Calculated properties

In the lab, Mg0.5Zn0.5O (alloy, P63mc) shows a band gap of 4.5 eV (film). At the GLLB-SC level, ordered Mg0.5Zn0.5O (P3m1) (+3% (11-20) biaxial strain, out-of-plane dimension fixed) shows a calculated smallest direct gap of 3.716 eV.

At the PET-OMat-S (machine-learned potential) level, InGaCuO4 (R3m) (+0.75% uniaxial strain along [11-20]) shows a volume of 12 Å³/atom.

At the PBEsol level, W6PtCo (Pm-3) (on the lattice of W6PtAl) shows a net moment of 0.2 μB/atom.

According to PET-OMat-S (machine-learned potential), In6AlP5As2 (R3m) (remark: without LO-TO splitting) has a top optical phonon of 361 cm-1.

At the PET-OMAD-S (machine-learned potential) level, NbAgO3 (Cmcm) (+1% [001] uniaxial strain) shows an energy relative to the unstrained cell of 1.019 meV/atom and a uniaxial stress, positive in tension of 2.744 GPa.

At the LDA level, MgZn2O3 (P63mc) shows an energy relative to the P3m1 order with 33% unlike pairs of -0.205 meV/atom.

According to AM05, Ru5CoLu2B4 (Cmmm) (-1% isotropic strain within the (010) plane) has a volume of 12 Å³/atom.

Experimentally, Bi2O3 (α, monoclinic, P21/c) at ambient pressure has a band gap of 2.85 eV. At the PBE level, Bi2O3 (P-3m1) (at 3 GPa) shows a calculated band gap of 1.1 eV.